Simulation summary

Sr₂ZrTiN₄ [P4/nmm] by HSEsol → net magnetic moment μ 0.0 Bohr magnetons per atom
Mo16Ga7B16 [Pmm2], no spin by r2SCAN meta-GGA → E_f -0.4 eV/atom
Ba₃Si₂O₅Br₄ [P42₁2] by an estimate of Ce³⁺'s light (PBEsol ΔSCF and a learned potential's force constants, scaled to measurement) (remark: in a strongly distorted host) → est. Ce(III) 5d-to-4f transition energy in emission 3.59 eV
Fe₈SiO₃(PO₄)(P₂O₇)₃ [P1] by r2SCANh → r2SCANh band gap 0.40 eV
CoAl₃O₆ [R-3] by HSE06 hybrid DFT → computed smallest valence-to-conduction band separation at the same k-point 4.85 eV
CuBe₂GaTe₄ (100) surface [I-4] by r2SCAN meta-GGA → specific surface energy 0.7 J/m2
Ti8Ru13Ge7 [R3m] by r2SCAN meta-GGA → D_calc 9.41 g/cm^3, energy above the convex hull of competing phases 37 meV atom⁻¹, E_coh 5.96 eV/atom, D(EF) 0.10 per eV per atom
Cd₁₄TiTe₁₆ [P-42₁m] by r2SCAN+rVV10 → computed energy gap 1.0 eV
Nb₅V₇O₃₀ [P2] by r2SCAN+rVV10 → D_calc 4.08 g/cm^3, energy above the convex hull of competing phases 2 meV atom⁻¹, E_coh 6.36 eV/atom
AgSbS [Pnma], Pd on Ag's site by the study of a defect (r2SCAN+rVV10, along one configuration coordinate) → room-temperature spectral width of the acceptor emission 0.13 eV
AlMoSb11As11Te36 [P1] by r2SCAN+rVV10 → net magnetic moment μ 0.0 Bohr magnetons per atom
Lu₆CoV₅O₂₄ [I-4] by r2SCAN+U → atomic volume 11 Å^3/atom